DFT (r2SCAN) predicts that Al2 Ir3 Mn3 Ta3 Tl1 (Imm2, orthorhombic) ((001)-plane biaxial strain: -2.25%) (remark: without LO-TO splitting) has a highest zone-center phonon of 344 cm⁻¹.

DFT (r2SCAN) gives C3 S1 Se2 Y6 (C2/m, monoclinic) ((001)-plane biaxial strain: +1.5%) (remark: without LO-TO splitting) a highest zone-center phonon of 446 cm⁻¹.

DFT (r2SCAN) predicts that Cd4HgS3Te2 (R3m) (remark: without LO-TO splitting) has a highest zone-center phonon of 284 cm⁻¹.

DFT-PBEsol predicts that Ga1 Sb1 (remark: without LO-TO splitting) has a highest zone-center phonon of 221 cm⁻¹. As measured, it has a highest zone-centre phonon of 225.6 cm⁻¹ (zinc blende, Raman scattering).

DFT (r2SCAN) gives Cd2GeO4 (C2/m) (remark: doubtful: two programs disagree under PBEsol; without LO-TO splitting) a highest zone-center phonon of 696 cm⁻¹.

hybrid DFT (HSE06) gives C1 Ge2 Pb5 (Pmm2, orthorhombic) (remark: doubtful: it relaxed to a cell whose proportions differ from the given one's by over 8%; without LO-TO splitting) a highest zone-center phonon of 684 cm⁻¹.

DFT (r2SCAN) predicts that Ag2GeSe2Te (Imm2) (remark: without LO-TO splitting) has a highest zone-center phonon of 282 cm⁻¹.

DFT-PBEsol predicts that Cd1 Se1 (P3_121, trigonal) (remark: doubtful: the cell's symmetry or starting geometry may have kept it from a lower structure; without LO-TO splitting) has a highest zone-center phonon of 203 cm⁻¹.

DFT (r2SCAN) predicts that wolframite-type InVO4 (P2/c, monoclinic) ((100)-plane biaxial strain: +0.75%) (remark: without LO-TO splitting) has a highest zone-center phonon of 823 cm⁻¹. As measured, unstrained InVO4 (Cmcm) has a highest zone-centre phonon of 918 cm⁻¹ (Raman).

DFT (r2SCAN) predicts that InN (F-43m) (remark: without LO-TO splitting) has a highest zone-center phonon of 459 cm⁻¹. In the lab, InN (F-43m) shows a highest zone-centre phonon of 457 cm⁻¹ (film, Raman scattering).

DFT (r2SCAN) gives Cs1 K2 O4 P1 (I-42m, tetragonal) (under 5 GPa pressure) (remark: without LO-TO splitting) a highest zone-center phonon of 1020 cm⁻¹.

DFT-PBEsol gives TiRhCuGa (F-43m) (on the lattice of TiRhCuSn) (remark: without LO-TO splitting) a highest zone-center phonon of 192 cm⁻¹.

DFT-PBEsol predicts that MgY2ZrN4 (I-42m) (remark: without LO-TO splitting) has a highest zone-center phonon of 670 cm⁻¹.

DFT (LDA) predicts that Cs2 N2 Se1 (R-3m, rhombohedral) (remark: without LO-TO splitting) has a highest zone-center phonon of 2260 cm⁻¹.

DFT (r2SCAN) gives Al1 Cu2 Ti1 (F-43m, cubic) (remark: without LO-TO splitting) a highest zone-center phonon of 356 cm⁻¹.

DFT (LDA) predicts that Al1 Br4 Cu1 (I-4, tetragonal) (keeping the CuAlCl4 lattice) (remark: without LO-TO splitting) has a highest zone-center phonon of 417 cm⁻¹.

hybrid DFT (HSE06) predicts that PbSnS3 (C2/m) (on the lattice of BaSnS3) (remark: without LO-TO splitting) has a highest zone-center phonon of 363 cm⁻¹.

hybrid DFT (HSE06) gives GaAlO2 (R-3m) (remark: without LO-TO splitting) a highest zone-center phonon of 731 cm⁻¹.

CAM-B3LYP predicts that Cs2Pb2I2Cl3Br (Amm2) (+1.8% shear strain between [100] and [001]) (remark: without LO-TO splitting) has a highest zone-center phonon of 213 cm⁻¹.

DFT-PBEsol predicts that V3W2Al (P4/mmm) (remark: without LO-TO splitting) has a highest zone-center phonon of 354 cm⁻¹.

SevenNet-0 (machine-learned potential) predicts that Br1 Cl3 K1 Na2 Tl1 (Pm, monoclinic) ((001)-plane biaxial strain: -1.5%) (remark: without LO-TO splitting) has a highest zone-center phonon of 158 cm⁻¹.

DFT-PBEsol predicts that Ge1 Pd5 (C2/m, monoclinic) (keeping the Ni5Ge lattice) (remark: without LO-TO splitting) has a highest zone-center phonon of 421 cm⁻¹.

PET-OMAD-S (machine-learned potential) gives B11 TiCu (strained +1.5% in shear between [100] and [001]) (remark: without LO-TO splitting) a highest zone-center phonon of 304 cm⁻¹.

PET-MAD-S 1.6+D3(BJ) (machine-learned potential) gives As1 Cs1 K1 Li4 P1 (Pmm2, orthorhombic) (keeping the CsRbLi4AsP lattice) (remark: without LO-TO splitting) a highest zone-center phonon of 475 cm⁻¹.